Calculations on Ge₅Si in P2₁ with GFN1-xTB (tight binding) (remark: without LO-TO splitting) yield a highest-frequency Γ mode without LO–TO splitting of 304 cm⁻¹.
With AM05, we obtain for Mn₃FeAl₆ in Amm2 a net spin moment of 0.4 μB per atom.
With SCAN+rVV10, we obtain for Cs3KS2 in P-4m2 a formation enthalpy of -1.3 eV atom⁻¹.
Calculations on SrO in P63/mmc (started as P63/mmc) with DFT-LDA yield a Hill shear modulus of 26.58 GPa, an isotropic Young's modulus in the Voigt–Reuss–Hill (VRH) scheme of 72.09 GPa, an E − E_rocksalt of 94.06 meV per atom and a Poisson's ratio (Hill) of 0.356. Experimentally, SrO (Fm-3m) has a Young's modulus of 146.9 GPa (240 K, Hill average of single-crystal elastic constants) and a Poisson's ratio of 0.235 (isotropic average of measured elastic constants). Experimentally, SrO (rock salt, Fm-3m) has a shear modulus of 59.1 GPa (single crystal, 298 K, Hill average from single-crystal constants, ultrasonic pulse).
Calculations on Ta₂FeZn₃ in R-3m with r²SCAN (remark: not the ground state) yield a mean density of states in a window of roughly ±0.4 eV centred on EF of 0.731 states/eV per atom and a largest single-site spin moment (m_max) of 2.529 μB.
With HSE, we obtain for MgLu₂N in P6₃/mmc (constrained to the MgSc₂N lattice) (remark: doubtful: the k-mesh, or the interpolation on it, may be too coarse) a mean density of states in a window of roughly ±0.2 eV centred on EF of 0.721 states/eV per atom.
Calculations on BaMgPH in P3m1 with GGA-PBEsol yield a C13 of 26.96 GPa, a C33 of 36.73 GPa, a C44 of 39.29 GPa, a Poisson's ratio (Hill) of 0.222, an isotropic aggregate VP of 4.565 km s⁻¹ and a shear sound speed (polycrystalline) of 2.730 km s⁻¹.
With N12, we obtain for SrP₃ in C2/m a formation enthalpy of -0.6 eV atom⁻¹.
Calculations on SnGeO₄ in P2₁2₁2 with GGA-PBEsol yield a formation enthalpy of -1.7 eV atom⁻¹.
Calculations on Ca2Cu3Si in R-3m with GGA-PBEsol yield a C33 of 135.9 GPa, a C44 of 37.79 GPa, an intraband plasma frequency ωp (isotropic average) of 4.913 eV, an unscreened plasma energy in the basal plane of 4.389 eV, an ωp ∥ c of 5.820 eV and a ρ0λ averaged over transport directions of 13.13 10⁻¹⁶ Ω m².
With HSE, we obtain for CsRb₂KH₄ in P4/mmm ((001) plane strained biaxially by -4.5%) a computed direct gap Eg,dir of 3.144 eV, a strain energy Es of 11.81 meV per atom and an average of the two in-plane principal stresses (tension taken as positive) of -1.678 GPa.
With GLLB-SC, we obtain for MgZn₃S₂Te₂ in C2 (uniaxially strained by -0.8% along [100]) a computed Eg of 2.8 eV.
With optPBE-vdW, we obtain for Ta2CN in P3m1 (-1% biaxial strain in the (0001) plane) an atomic volume of 14 Å^3/atom.
With r²SCAN, we obtain for PbGe₂S₂Se in Cmc2₁ an atomic volume of 27 Å^3/atom.
Calculations on TaNb₂Ru in F-43m with r2SCAN+rVV10 yield a formation enthalpy of -0.3 eV atom⁻¹.
Calculations on LaPtBiO₆ in P312 with GW (G0W0 from HSE06) yield a computed direct gap Eg,dir of 3.690 eV.